SrCu4Sn2 (I4/mcm): calculated and measured properties

Lattice constant c
- calculated, DFT (PBEsol): 7.728 Å
- calculated, r2SCAN meta-GGA: 7.737 Å
- lab: 7.799 Å (single crystal, diffraction)

Lattice constant a
- calculated, r2SCAN meta-GGA: 8.153 Å
- calculated, DFT (PBEsol): 8.07 Å
- lab: 8.176 Å (single crystal, diffraction)